According to DFT (PBE), Nb5C2N3 in R-3m (-0.5% (10-10) biaxial strain) has a strain energy of 0.964 meV atom⁻¹ and a direction-averaged in-plane stress σ_ip (positive for tension) of -2.680 GPa.
According to DFT (LDA), ordered Ga0.5Al0.5P0.5Sb0.5 in Pmm2 (+2% (010) biaxial strain) has a calculated E_gap of 0.00 eV.
According to DFT (PBE), titanium molybdenum nitride (TiMoN) in I-4m2 (+1.6% (001) biaxial strain) has a volume of 12.2 Å³ per atom.
At the MACE-MPA-0+D3(BJ) (machine-learned potential) level, ordered GaTe0.25Se0.25S0.5 in P3m1 shows a compression modulus of 28 GPa.
According to PET-OMAD-S (machine-learned potential), a sheet of GeS (-1.2% uniaxial strain in its plane, at right angles to a shortest lattice vector) has a lowest zone-center optical phonon frequency (negative if imaginary) of 85.82 cm^-1.
As measured, NbSn0.3333 (alloy, Pm-3n) has a formation enthalpy of -21.59 kJ/mol (298 K, Knudsen effusion mass spectrometry at high temperature). At the TPSS level, A15 Nb3Sn in Pm-3n (remark: doubtful: it includes the strain energy of another functional's geometry) shows a formation energy per atom of -0.22 eV per atom.
At the DFT (PBE) level, YCu4Al8 in I4/mmm (+3% biaxial strain in the (001) plane) shows a calculated E_gap of 0.00 eV.
At the PBE+D3(BJ) level, hafnium telluride (HfTe2) in P-3m1 (-2% (0001) biaxial strain) (remark: without LO-TO splitting) shows a highest Γ-point phonon frequency of 189 cm^-1.
At the GFN1-xTB (tight binding) level, an atomically thin sheet of ordered W0.5Mo0.5S1.25Se0.75 (uniaxially strained in-plane by +3.6%, normal to a shortest lattice vector, remaining dimensions unchanged) shows an electron effective mass of 0.49 m_e.
According to DFT (PBE), the Co-Ni-Al compound CoNiAl2 in Cmcm (+1% (001) biaxial strain) has a largest Al–ligand distance in the first coordination shell of 2.906 Å and a strain perpendicular to the (001) plane of -0.610 %.
According to PBEsol+D3(BJ), Al2B4N5As in P3m1 has a DOS near E_F (about ±0.4 eV) of 0.152 states/eV per atom.
According to MACE-MPA-0 (machine-learned potential), Hg3STe2 in P-3m1 (remark: without LO-TO splitting) has a highest Γ-point phonon frequency of 142 cm^-1.
According to DFT (PBEsol), ordered Hf0.5Zr0.5NbO4 in Pmm2 (-1% (001) biaxial strain) has a volume of 10.5 Å³ per atom.
According to PBE+D3(BJ), NbWS2Se2 in P3m1 (+1% biaxial strain in the (0001) plane) has a DOS near E_F (about ±0.2 eV) of 0.474 states/eV per atom, a strain energy of 2.611 meV atom⁻¹ and a direction-averaged in-plane stress σ_ip (positive for tension) of 2.317 GPa.
Experimentally, unstrained CdCl2 (R-3m) has a volume of 24.94 Å³/atom (diffraction). According to PBE+D3, cadmium chloride (CdCl2) in R-3m (+2% (0001) biaxial strain) has a volume of 25.9 Å³ per atom.
According to DFT (r2SCAN), MnRuCo2Pt2Ni2 in P4/mmm has a net magnetization of 1.34 Bohr magnetons per atom.
In the lab, CdS (P63mc) shows a volume of 25.12 Å³/atom (diffraction). At the r2SCAN+D3(BJ) level, wurtzite CdS in P63mc shows a volume of 25.0 Å³ per atom.
At the DFT (PBE) level, Mn5O8 in C2/m shows a calculated E_gap of 0.00 eV.
According to DFT (PBEsol), manganese cobalt gallium silicide (Mn3Co6Ga2Si) in I4/mmm has a calculated E_gap of 0.00 eV.
According to SevenNet-l3i5 (machine-learned potential), La2SiGe in Pmn21 has a G_H of 25.45 GPa and an E_Hill of 67.23 GPa.
At the DFT (PBEsol) level, NaLaTiNbO6 in F-43m shows a density of 5.493 g/cc, a mean distance to the closest neighbouring atom of 2.112 Å, an a-axis lattice constant of 7.841 Å and a ⟨d_NN⟩ (Na site, 12-fold coordination) of 2.772 Å.
In the lab, unstrained BaTiO3 (R3m) shows a highest zone-centre phonon of 522 cm⁻¹ (single crystal, Raman scattering). According to rigid-ion Morse (force field), rhombohedral BaTiO3 (-1.6% (10-10) biaxial strain) (remark: doubtful; without LO-TO splitting) has a highest Γ-point phonon frequency of 674 cm^-1.
According to DFT (LDA), scandium yttrium nitride (ScYN2) in P4/mmm has a volume of 12.6 Å³ per atom.
At the PET-OMat-S (machine-learned potential) level, As3Sb in Pm shows a compression modulus of 41 GPa.